{"compound": "scandium tin oxide Sc2SnO5", "space_group": "Pbcn", "method": "r²SCAN+rVV10", "mass density [g/cm3]": 4.93, "ΔE vs. competing phases [meV atom⁻¹]": 122, "cohesive energy [eV per atom]": 6.32}
{"compound": "CoAlS3", "space_group": "Pnma", "method": "DFT (r2SCAN)", "bulk modulus B0 [GPa]": 50}
{"compound": "ScGeF7", "space_group": "Imma", "method": "r²SCAN+rVV10", "volume [Å³/atom]": 13.9}
{"compound": "lanthanum magnesium nitride La2Mg3N4", "space_group": "R-3m", "method": "DFT (r2SCAN)", "volume [Å³/atom]": 15.3}
{"compound": "LaMoN3", "space_group": "C2/c", "system": "(110) surface", "method": "DFT (r2SCAN)", "ionization potential [eV]": 4.94}
{"compound": "hafnium titanium nitride Hf3TiN5", "space_group": "Cmcm", "method": "DFT (r2SCAN)", "mass density [g/cm3]": 10.64, "ΔE vs. competing phases [meV atom⁻¹]": 28, "cohesive energy [eV per atom]": 7.16, "DOS at the Fermi level [per eV per atom]": 0.25}
{"compound": "barium gold sulfide BaAu2S2", "space_group": "I4_1/amd", "method": "hybrid DFT (HSE06)", "computed energy gap [eV]": 2.56, "experimental value": "band gap 2.49 eV"}
{"compound": "scandium zirconium oxide Sc2ZrO5", "space_group": "P-1", "system": "non-spin-polarized", "method": "DFT (r2SCAN)", "computed minimum direct energy gap [eV]": 4.40}
{"compound": "ZrFe2Cu", "space_group": "R3m", "method": "DFT (r2SCAN)", "remark": "the magnetic order is undecided", "magnetization M [μ_B/atom]": 0.98}
{"compound": "VCr2CAs", "space_group": "Cmcm", "method": "DFT (r2SCAN)", "bulk modulus B0 [GPa]": 144}
{"compound": "Sc2O2Se", "space_group": "P-3m1", "method": "diffusion Monte Carlo on cohesion (with LDA's fixed nodes)", "DMC atomization energy per atom [eV per atom]": 6.37}
{"compound": "rubidium beryllium niobium oxide RbBeNbO4", "space_group": "Pna2_1", "method": "G₀W₀@r²SCAN, before the exciton", "computed G0W0 band gap without excitonic effects [eV]": 7.06}